Compound & Symmetry & System & Functional & Remark & Result & experimental value \\
\hline
GaAl2PAs2 & P3m1 & at 2 GPa & HSE06@PBE & - & computed smallest direct gap 2.375 eV & - \\
Sn2GeSiO8 & Pmmm & +1.6% uniaxial strain along [100], other dimensions held & HSE06@PBE & - & computed band gap 2.46 eV & - \\
Cs2Ge2Cl3Br3 & P-4m2 & - & PBEsol & - & mean electron effective mass 0.16 m_e & - \\
GeCr2SiSe6 & R3 & - & revPBE & - & net magnetic moment 0.60 μB/atom & - \\
BaSnTe2 & R-3m & - & HSE06@PBE & - & computed band gap 1.74 eV & - \\
ThIn4C4 & I4/m & - & PET-OMat-S (machine-learned potential) & - & bulk modulus 110 GPa & - \\
PdBi & P63/mmc & - & LDA (VWN) & - & density of states within about 0.2 eV of the Fermi level 0.504 states/eV per atom & - \\
ScN & F-43m & on the lattice of InN & PBEsol & - & bulk modulus 96 GPa & ScN (Fm-3m): bulk modulus 221 GPa (powder, synchrotron XRD in a diamond anvil cell to 53.9 GPa) \\
α-Si3N4 & P31c & +1% biaxial strain in the (0001) plane, other dimensions held & PBE & doubtful & hole mass (harmonic mean over directions) 1.394 m_e; energy relative to the unstrained cell 3.383 meV/atom & - \\
bcc Ta & - & at 8 GPa & r2SCAN & - & density of states within about 0.2 eV of the Fermi level 1.217 states/eV per atom; mean Fermi velocity 6.407 10⁵ m/s & - \\
TaFeAl10 & P312 & - & PET-OMat-S (machine-learned potential) & - & lowest optical phonon at the zone centre (negative if imaginary) 122.8 cm⁻¹ & - \\
MnFeNi2 & C2/m & - & PBEsol & not the ground state & density of states within about 0.2 eV of the Fermi level 1.547 states/eV per atom; mean Fermi velocity 2.154 10⁵ m/s; spin polarisation near the Fermi level 8.77 %; largest spin moment on one atom 2.146 μB & - \\
Ga3B3N5As & Cm & - & HSE06@PBE & - & computed band gap 1.52 eV & - \\
Ta2W2CN3 & Cm & - & LAK & - & density of states within about 0.2 eV of the Fermi level 0.436 states/eV per atom & - \\
L10 CuNi & - & - & PBE & - & volume 11.3 Å³/atom & - \\
ZrCoP & F-43m & - & PBE & - & computed smallest direct gap 2.025 eV & - \\
RuCo2IrSi8 & Pmmm & - & r2SCAN+rVV10 & - & formation energy -0.41 eV/atom & - \\
Ta2MoN3 & P-6m2 & - & SevenNet-l3i5 (machine-learned potential) & - & formation energy -0.85 eV/atom & - \\
AuAgSn8 & C222 & +1.5% biaxial strain in the (001) plane, other dimensions held & SevenNet-l3i5 (machine-learned potential) & - & energy relative to the unstrained cell 3.766 meV/atom; mean in-plane stress, positive in tension 1.458 GPa & - \\
KNaAl2Te4 & I422 & -3% uniaxial strain along [001] & PBEsol & - & volume 29.1 Å³/atom & - \\
orthorhombic V2O5 & Pmmn & - & r2SCAN+D3(BJ)-ATM & - & computed band gap 2.13 eV & band gap 2.17 eV \\
Mo2Se3Te & Imm2 & - & PBE+D3(BJ) & - & longest distance from Se to its first shell of neighbours 2.541 Å & - \\
wurtzite CuCl & P63mc & - & PBE+D4 & - & computed band gap 0.38 eV & CuCl (sphalerite, F-43m): band gap 3.4 eV (4.2 K, direct) \\
TlSe-type InTe & - & -1.5% uniaxial strain along [110] & PBE & - & energy relative to the unstrained cell 0.934 meV/atom; uniaxial stress, positive in tension -0.474 GPa & - \\